Calculated properties

formula & space group & case & experimental value & method & remark & result \\
\hline
NiV$_5$ & Cmmm & at 6 GPa & - & DFT (PBEsol) & - & minimum optical phonon frequency ω$_{min}$ at the Γ point (imaginary modes negative) 150.3 cm-1 \\
MoTiN & P4/nmm & - & - & optB86b-vdW & - & near-Fermi-level density of states (DOS, window half-width ≈ 0.2 eV) 0.632 states/eV per atom \\
Ni$_2$Ce$_3$O$_6$ & I4/mmm & - & - & DFT (PBEsol) & - & near-Fermi-level density of states (DOS, window half-width ≈ 0.4 eV) 1.457 states/eV per atom; spin polarization near the Fermi level 49.82 %; largest on-site spin moment 0.483 μB \\
Pb$_3$NbZr$_2$Mg$_6$ & C2/m & - & - & DFT (r2SCAN) & - & D$_{calc}$ 6.729 g/cm^3; mean nearest-neighbour distance 3.073 Å; lattice constant a 10.88 Å; unit-cell edge length b 6.186 Å; c-axis lattice parameter 7.647 Å; angle β between the conventional lattice vectors a and c 91.22 ° \\
BiInSr & P3m1 & - & - & WC & - & V/N 34.0 Å³ per atom \\
AlFeLa$_2$O$_6$ & I4/m & +3% biaxial strain in the (001) plane & - & DFT (PBEsol) & not the ground state & mean biaxial stress (tension positive) 7.809 GPa \\
AlBN$_2$ & R3m & +0.75% uniaxial strain along [0001] & - & DFT (PBEsol) & - & minimum optical phonon frequency ω$_{min}$ at the Γ point (imaginary modes negative) 153.1 cm-1; average κ$_L$ at room temperature 44.31 W/m-K; in-plane (⊥ c) lattice thermal conductivity at room temperature 49.85 W/m-K; mean phonon thermal conductivity κ$_{ph}$ at room temperature, excluding phonon-isotope scattering 45.07 W/m-K \\
RhAl & P42/mmc & - & - & optPBE-vdW & - & V/N 14.4 Å³ per atom \\
ZnNiLa$_2$Si$_2$ & Pmm2 & on the lattice of Y2NiZnSi2 & - & DFT (PBEsol) & - & near-Fermi-level density of states (DOS, window half-width ≈ 0.2 eV) 0.689 states/eV per atom; directionally averaged bare plasma frequency 3.011 eV; directionally averaged resistivity–mean free path product 18.56 10⁻¹⁶ Ω m² \\
CuLuBaSe$_3$ & Cmcm & - & - & r2SCAN+D3(BJ) & - & calculated direct band gap 1.429 eV \\
ZnGeSe$_3$ & R-3 & - & - & rVV10 & - & near-Fermi-level density of states (DOS, window half-width ≈ 0.4 eV) 0.310 states/eV per atom \\
Sc$_2$Ba$_3$O$_6$ & I4/mmm & - & - & SCAN+rVV10 & doubtful: it includes the strain energy of another functional's geometry & formation enthalpy -3.45 eV/atom \\
gallium niobate & F-43m & - & - & WC & - & minimum optical phonon frequency ω$_{min}$ at the Γ point (imaginary modes negative) -43.36 cm-1 \\
AlHfSr$_2$O$_6$ & Fm-3m & - & - & DFT (PBEsol) & - & formation enthalpy -3.05 eV/atom \\
SrPbTi2O6 & Pmm2 & - & - & DFT-LDA & doubtful: it includes the strain energy of another functional's geometry & formation enthalpy -3.13 eV/atom \\
tungsten triselenide & Im-3 & -2% biaxial strain in the (001) plane & - & GFN1-xTB (tight binding) & - & strain-induced change in total energy 12.59 meV/atom; mean biaxial stress (tension positive) -4.946 GPa \\
Sn$_2$ScY & Pm & - & - & r2SCAN+SOC & - & near-Fermi-level density of states (DOS, window half-width ≈ 0.4 eV) 0.549 states/eV per atom \\
Au$_3$Pd & Pmm2 & - & - & LDA+SOC & doubtful & near-Fermi-level density of states (DOS, window half-width ≈ 0.2 eV) 0.408 states/eV per atom; mean Fermi velocity ⟨v$_F$⟩ 7.226 10⁵ m/s \\
MgPbSe$_2$ & R3m & - & - & rVV10 & - & average electron effective mass 0.33 m₀ \\
tetragonal LaVO4 & I41/amd & - & - & vdW-DF2 & - & calculated direct band gap 2.784 eV \\
LaRhIn2 & Cmcm & - & - & DFT (PBEsol) & without LO-TO splitting & ω$_{max}$(Γ) 162 cm-1 \\
CoMgGe & P4/nmm & +1.5% biaxial strain in the (001) plane, other dimensions held & - & PET-OMAD-S (machine-learned potential) & - & minimum optical phonon frequency ω$_{min}$ at the Γ point (imaginary modes negative) 137.6 cm-1 \\
TaMo2Ga & P4/mmm & - & - & hybrid DFT (HSE06) & - & bulk modulus B 222 GPa \\
MoTaSi$_2$P$_2$ & P4mm & - & - & DFT (PBEsol) & - & V/N 14.4 Å³ per atom \\
SrCa3Mg6Ga2 & R3m & - & - & DFT-LDA & - & near-Fermi-level density of states (DOS, window half-width ≈ 0.4 eV) 0.630 states/eV per atom \\
SnGaSb & P-3m1 & +3% uniaxial strain along [1-100], other dimensions held & - & hybrid DFT (HSE06) & - & strain-induced change in total energy 7.178 meV/atom; uniaxial stress (+ tensile, − compressive) 2.403 GPa \\
Al$_3$GaP$_2$Sb$_2$ & R3m & - & - & GAM & - & modulus of rigidity (Hill average) 36.23 GPa; Hill Young's modulus E$_H$ 89.46 GPa; C$_{11}$ 105.1 GPa; C$_{12}$ 32.39 GPa; C$_{13}$ 26.12 GPa; C$_{33}$ 127.0 GPa \\
Hg$_5$MgSe$_4$Te$_2$ & P3m1 & - & - & optPBE-vdW & - & formation enthalpy -0.26 eV/atom \\
CoMg$_2$Sr$_3$O$_6$ & C2 & - & - & DFT (r2SCAN) & - & average distance d$_{avg}$ from Mg to the 4 nearest atoms 1.944 Å; average distance d$_{avg}$ from Co to the 4 nearest atoms 1.966 Å \\
RbC$_2$N$_2$Br & C2/m & -2.25% biaxial strain in the (001) plane & - & WC & doubtful & V/N 28.3 Å³ per atom \\
Co$_5$AlTa$_2$ & C222 & +1.2% uniaxial strain along [100] & - & MACE-MPA-0 (machine-learned potential) & - & minimum optical phonon frequency ω$_{min}$ at the Γ point (imaginary modes negative) 72.25 cm-1 \\
4H-SnS2 & P63mc & +1.8% shear strain between [0001] and [1-100] & unstrained SnS2 (4-layer polytype, P63mc): band gap = 2.22 eV (optical absorption) & SCAN & - & calculated bandgap 1.71 eV \\